1. Hf3TaSe8 in P-3m1, neutral Ta-on-Hf antisite (site 2 of 2), 36-atom cell, from the pure elements: HSE06+D3(BJ) (remark: doubtful: it includes the strain energy of another functional's geometry) defect formation enthalpy ΔH$_{f}$ 2.46 eV
2. CdI2-type HfS$_{2}$, magnesium replacing hafnium, 1 out of 9: r2SCAN+rVV10 substitution energy 4.17 eV
3. NTiV$_{2}$ in P4/nmm, hafnium replacing titanium, 1 out of 8: r2SCAN density of states within about 0.4 eV of the Fermi energy 0.768 states/eV per atom
4. CoFe$_{3}$Ti$_{12}$ in C2/m: optPBE-vdW (remark: doubtful: it includes the strain energy of another functional's geometry) formation energy referenced to the Immm phases of Ti$_{3}$Fe and Ti$_{3}$Co 1.878 meV per atom
5. Mn4AlSnC2 in P-6m2: BLYP (remark: not the ground state) density of states within about 0.4 eV of the Fermi energy 0.668 states/eV per atom, spin polarization around the Fermi energy -33.39 %, maximum local spin moment 2.354 Bohr magnetons
6. Ge$_{2}$HfNi$_{2}$ in I4/mmm, neutral germanium antisite on the nickel site, 25-site supercell: r2SCAN density of states within about 0.4 eV of the Fermi energy 0.384 states/eV per atom
7. Sc4ZrNi5 in P4/mmm, (110) surface, 8.8 Å film: optPBE-vdW density of states within about 0.2 eV of the Fermi energy 0.779 states/eV per atom
8. MoTe2 in P-6m2, sheet, 4 layers: r2SCAN+rVV10 electron affinity 3.97 eV; vs expt.: MoTe2 (P63/mmc): electron affinity = 4.14 eV (film, 5.6 nm, UPS valence edge combined with the Tauc gap)
9. AlFe$_{3}$(10$\bar{1}$1) slab in P6$_{3}$/mmc, 9.0 Å slab: LDA WF 4.03 eV
10. 6R-S$_{2}$Ta, silicon replacing sulfur (site 3 of 4), 1 out of 16: vdW-DF2 (remark: doubtful: this method may have relaxed the cell to another structure than the given one) substitution energy 3.00 eV
11. AlSb in Cm: TM (remark: doubtful) density of states within about 0.2 eV of the Fermi energy 0.285 states/eV per atom
12. Ca$_{2}$In$_{8}$Rh in P4/mmm, neutral indium vacancy defect (site 1 of 3), 33-site supercell: HSE06 density of states within about 0.4 eV of the Fermi energy 0.359 states/eV per atom